First-principles data

CoPt3Al4 [R3], at 1.5 GPa by r2SCAN => relative change in volume ΔV/V0 -0.753 %
FeNiP [P-62m, No. 189], +3.6% shear deformation between [11-20] and [0001] by r2SCAN (remark: without LO-TO splitting) => highest Γ-point phonon frequency 416 cm⁻¹
NaVNiAs2 [I-4m2] by PBEsol => mass per unit volume 5.327 g/cm^3, average nearest-neighbor distance 2.532 Å, unit cell dimension a 3.830 Å, c-axis lattice parameter 12.01 Å, avg. NN distance at the Na site (20 neighbors) 3.446 Å
HfN₃RuTi [I4mm, No. 107] by PBEsol => atomic volume 10.3 Å³/atom
silica [P2₁/c, No. 14], (001) plane strained biaxially by -2.4% by r2SCAN+D3(BJ)-ATM (remark: without LO-TO splitting) => highest Γ-point phonon frequency 1210 cm⁻¹ [measured: unstrained SiO2 (P42/mnm): highest zone-centre phonon = 966.2 cm⁻¹ (Raman)]
NbSiTa [Fmmm, No. 69] by MS1 => DOS within ~0.2 eV of EF 0.581 states/eV per atom
Cu2Se [C2/m], on the lattice of Cu2Te by rVV10 => lowest optical phonon frequency at Γ (imaginary shown as negative) 13.27 cm⁻¹
HfK₂O₆Ta [Fm-3m, No. 225] by HSE06 => lowest optical phonon frequency at Γ (imaginary shown as negative) 162.5 cm⁻¹
TiTa2W5 [I4/mmm] by r2SCAN+SOC => atomic volume 16.3 Å³/atom
AsBa₂P₃SrTl₂ [Cm, No. 8] by SevenNet-0 (machine-learned potential) => lowest optical phonon frequency at Γ (imaginary shown as negative) 36.85 cm⁻¹
Ag₄AlIn₃Mg₂Sr₂ [Cm, No. 8] by AM05 (remark: doubtful: it includes the strain energy of another functional's geometry) => energy relative to the composition-weighted average of SrMgAg₂In₂ and SrMgAg₂Al₂ in their P-3m1 forms 2.289 meV atom⁻¹
In₄N₂PSb [P3m1, No. 156], (0001) plane strained biaxially by -2% by PBEsol (remark: doubtful) => strain-induced change in total energy 6.094 meV atom⁻¹